We ran DFT (PBEsol) on CaZnW2O8 in No. 3 and found that its formation energy is -2.31 eV per atom.

When ordered Mg0.5Zn0.5Se in No. 156 is calculated with vdW-DF2, the lowest optical phonon at the zone centre (negative if imaginary) is 68.73 cm⁻¹.

When SnMoS2Se2 in No. 187 is calculated with PBE+D3(BJ), the formation energy is -0.42 eV per atom.

We ran GW (G0W0 from LDA) on antifluorite Rb2S in No. 225 ((001) biaxial strain, ε_∥ = -3%, ε_⊥ = 0) and found that its calculated band gap is 3.64 eV.

When IrNi3 in R-3m is calculated with DFT-LDA (remark: doubtful: it includes the strain energy of another functional's geometry), the formation energy is 0.14 eV per atom.

As measured, NiFe (alloy, Fm-3m) has a saturation moment per atom of 1.64 μB (magnetic induction). When tetrataenite (NiFe) is calculated with DFT (PBEsol), the magnetic moment is 1.58 μB per atom.

When ScAl2N3 in No. 156 (+2% (0001) biaxial strain) is calculated with PET-OMat-S (machine-learned potential), the volume is 12.3 Å³ per atom.

When ZnHfO3 in R3c is calculated with DFT (PBE) (remark: without LO-TO splitting), the highest zone-center phonon is 736 cm⁻¹.